DFT results

r2SCAN predicts that Ca5 Pt2 in No. 15 has a cell volume per atom of 29 Å^3/atom.
r²SCAN+D4 gives Al1 Se27 Ta52 in No. 79 a cell volume per atom of 25 Å^3/atom.
r2SCAN predicts that Nb15AlC16 in Im-3m has a cell volume per atom of 11 Å^3/atom.
r2SCAN gives hexagonal Mn3Sn in P63/mmc a cell volume per atom of 16 Å^3/atom. In experiments on it, the volume is 15.77 Å³/atom (diffraction).